BaZnGe$_{2}$Se$_{6}$ in P1, triclinic was studied in r2SCAN+rVV10, where its ΔH$_{f}$ equals -0.9 eV/atom.
Within PBE, Ce$_{2}$SbN$_{2}$ in I4/mmm, tetragonal is found to have a ΔH$_{f}$ of -1.3 eV/atom.
Within LDA, Os$_{4}$Be$_{2}$Si$_{3}$ in Cmmm, orthorhombic is found to have a ΔH$_{f}$ of -0.4 eV/atom.
Within r2SCAN+U, KFeO2 in Pnma is found to have a ΔH$_{f}$ of -1.8 eV/atom. Measurements on KFeO2 (Pbca) find a formation enthalpy of -691 kJ/mol, or -1.79 eV/atom (298 K, thermochemical tables).